Calculated properties

When wurtzite GaN (P63mc) is calculated with r2SCAN meta-GGA (remark: doubtful: it includes the strain energy of another functional's geometry), the E_form is -0.6 eV atom⁻¹. When GaN (P63mc) is measured, the formation enthalpy is -130 kJ/mol (a quantity whose measured values have been debated). When Sn substituting for In (next to 4 As) in In2GaAs2Sb (P3m1) (12.5% Sn) is calculated with LAK, the density of electronic states g(E) within roughly 0.4 eV on either side of the Fermi level is 0.114 states/eV per atom. We ran DFT-LDA on a 2D sheet of SnGeSSe (No. 11) (2L) and found that its electron affinity χ is 4.1 eV. We ran GGA-PBEsol on the (10-10) surface of h-ZrRuP (P-62m) (11.1 Å film) and found that its vacuum work function is 3.6 eV.